LiInGeSe4 (space group I-4) by r²SCAN → mean atomic volume 26.2 Å³/atom
Cd5ZnS4TeSe (space group Pm) by GGA-PBEsol → mean atomic volume 25.7 Å³/atom
Zr2Ni4GaSb (space group P-3m1) by r²SCAN → mean atomic volume 15.1 Å³/atom
Hg5Se4Te (space group R3m) by GGA-PBEsol → mean atomic volume 30.1 Å³/atom
NbZn2Tl (space group P4/mmm) by optB88-vdW → mean atomic volume 17.5 Å³/atom
BaLuTe2F (space group P4/mmm) by DFT-LDA → mean atomic volume 28.6 Å³/atom
lanthanum arsenate (space group I41/amd) by r²SCAN → mean atomic volume 15.0 Å³/atom
Sc2Nb2Fe2SiGe3 (space group Cm), +1.5% biaxial strain in the (100) plane by GGA-PBEsol → mean atomic volume 15.8 Å³/atom
Sc3Ti3FeBiSb (space group P-6) by SevenNet-0 (machine-learned potential) → mean atomic volume 20.1 Å³/atom
VSn2 (space group P6422) by GGA-PBEsol → mean atomic volume 19.0 Å³/atom; vs expt.: VSn2 (Fddd): volume 20.24 Å³/atom (diffraction)
SrCaSnGeSe4 (space group P2/m) by HSE → mean atomic volume 27.2 Å³/atom
Cs4MgCdSn2 (space group C2/m), C2/m order with 100% unlike pairs by PET-OMAD-S (machine-learned potential) → mean atomic volume 44.0 Å³/atom
Sc6C (space group P-31m) by HSE12s → mean atomic volume 22.6 Å³/atom
PSF3 (space group Pmn21), at 4 GPa by HSE06+D3 → mean atomic volume 15.3 Å³/atom
RbCdBiBr6 (space group P312) by r²SCAN → mean atomic volume 38.8 Å³/atom
Cd4Pd2GaAl (space group P-6m2) by r²SCAN → mean atomic volume 18.5 Å³/atom